First-principles data

Within DFT (PBEsol), Cu2AlGaSSe3 (space group P1) is found to have an average electron effective mass of 0.10 m_0.
Ba2HfOS3 (space group Immm) (+1% biaxial strain in the (001) plane, other dimensions held) was studied in DFT (PBEsol), where its computed lowest direct bandgap equals 1.642 eV.
Within TASK, InGa3Al2N6 (space group #21) is found to have a mh* (harmonic average over directions) of 0.530 m_0.
Cs2PdTeO6 (space group P-3m1) was studied in PET-OMAD-S (machine-learned potential), where its shear modulus (VRH average) equals 11.41 GPa, its E_Hill equals 30.56 GPa, its stiffness matrix element C11 equals 36.93 GPa, its stiffness matrix element C12 equals 15.53 GPa, its stiffness matrix element C13 equals 6.61 GPa and its stiffness matrix element C33 equals 218.3 GPa.
BaBiS3 (space group #221) was studied in DFT (PBEsol), where its lowest zone-centre optic mode frequency (negative when imaginary) equals -75.12 1/cm.
Within DFT (PBEsol), LaAu2CdGa2 (space group #164) (uniaxial strain ε = +1.5% along [0001]) is found to have a N(E) within ~0.2 eV of EF of 0.502 states/eV per atom and an applied uniaxial stress (σ > 0 for tension) of 0.961 GPa.
ordered In0.5Ga0.5P0.5As0.5 (space group #8) (uniaxial strain ε = +2% along [001]) was studied in DFT (PBEsol), where its volume equals 24.3 Å³/atom.
Within HSE06+D3, C7H3ClN2O2 (space group #2) (uniaxial strain ε = -1.6% along [010]) is found to have a longest O bond length in the first coordination shell of 1.222 angstrom.
Ta2Nb4FeIr (space group #6) was studied in DFT (PBEsol), where its volume equals 16.3 Å³/atom.
Cu2ZnSiTe4 (space group P1) was studied in PBE0, where its median energy of optical transitions equals 5.174 eV.
Within HSE06+D3(BJ), C14H14N4O6 (space group #2) (uniaxial strain ε = +1.5% along [100]) is found to have a computed lowest direct bandgap of 3.575 eV.
Zr2MoSb (space group P4/mmm) was studied in DFT (r2SCAN), where its mass density equals 8.162 g/cc, its average nearest-neighbor distance ⟨dNN⟩ equals 2.981 angstrom, its cell length a equals 3.635 angstrom, its c equals 6.160 angstrom and its average Mo-site bond length (10 nearest neighbors) equals 2.990 angstrom.
MnAl2Ga (space group #194) (90° magnetic spiral) was studied in DFT (LDA) (remark: doubtful), where its volume equals 14.0 Å³/atom.
Within DFT (r2SCAN), CaFe2BiO6 (space group R3) (spins ferromagnetic) is found to have a N(E) within ~0.2 eV of EF of 0.167 states/eV per atom and a largest on-site spin moment of 3.832 μB.
Within DFT (r2SCAN), body-centered tetragonal indium metal is found to have a N(E) within ~0.2 eV of EF of 0.409 states/eV per atom and a Fermi-surface average of vF of 16.07 10⁵ m/s.
CaAg2SnS4 (space group #23) was studied in PET-OMAD-S (machine-learned potential) (remark: doubtful: it relaxed to a cell whose proportions differ from the given one's by over 8%), where its shear modulus (VRH average) equals 7.46 GPa, its E_Hill equals 21.00 GPa, its Poisson's ratio (Voigt–Reuss–Hill average) equals 0.407, its longitudinal sound velocity vl (polycrystalline) equals 3.200 km/s, its polycrystalline transverse sound velocity equals 1.266 km/s and its Debye temperature from elastic wave velocities equals 151.5 K.
Measurements on C5H4N2O3S2 (P-1) find a volume of 11.38 Å³/atom (293 K, diffraction). Within HSE06+D3, C5H4N2O3S2 (space group #2) is found to have a volume of 11.1 Å³/atom.
CH3Cl (space group P21/c) was studied in HSE06+BSE, where its binding energy of the lowest zero-momentum exciton equals 2.462 eV, its first bright exciton energy EX equals 5.972 eV and its refractive index at λ = 589 nm from the Bethe–Salpeter equation equals 1.666.
Within MACE-MPA-0 (machine-learned potential), ScCuZnAl (space group F-43m) is found to have a compression modulus of 93 GPa.
CsInVCl6 (space group #149) (moments alternating up-down-up-down) was studied in hybrid DFT (HSE06), where its computed energy gap equals 2.45 eV.
Within DFT (PBEsol), In5N3PAs (space group #160) is found to have a computed energy gap of 0.00 eV.
Within DFT (PBEsol), ScZn2SbO6 (space group R3) is found to have an ε(0) of 19.2.
HfCu2Zn (space group #123) was studied in MACE-MPA-0 (machine-learned potential), where its shear modulus (VRH average) equals 28.88 GPa, its E_Hill equals 78.30 GPa, its stiffness matrix element C11 equals 120.8 GPa, its stiffness matrix element C12 equals 81.67 GPa, its stiffness matrix element C13 equals 85.77 GPa and its stiffness matrix element C33 equals 88.09 GPa.
Ni4Cu3In3 (space group #10) was studied in HISS, where its computed energy gap equals 0.00 eV.
BaAg2GeSe2Te2 (space group #42) was studied in DFT (r2SCAN), where its E_f equals -0.72 eV atom⁻¹.
ScGe3O6H3 (space group R3m) (at 1.5 GPa) was studied in BLYP, where its average electron effective mass equals 0.83 m_0.
Experiment gives NaHF2 (R-3m) a volume of 11.98 Å³/atom (diffraction). Within SevenNet-0 (machine-learned potential), sodium acid fluoride (space group #166) is found to have a volume of 12.3 Å³/atom.
Within PET-OMat-S (machine-learned potential), Ti3GaC (space group #221) (remark: without LO-TO splitting) is found to have a highest-frequency Γ mode without LO–TO splitting of 702 1/cm.
Within DFT (r2SCAN), ordered In0.5Ga0.5As (space group #123) is found to have a volume of 21.2 Å³/atom.
XeC2O4F2 (space group #12) was studied in r²SCANh, where its computed lowest direct bandgap equals 4.541 eV.
Within TASK, Ba3Pb2Nb4O15 (space group #156) (remark: doubtful) is found to have an average electron effective mass of 1.07 m_0.
Within DFT (r2SCAN), VNi (space group #123) is found to have a N(E) within ~0.4 eV of EF of 0.890 states/eV per atom.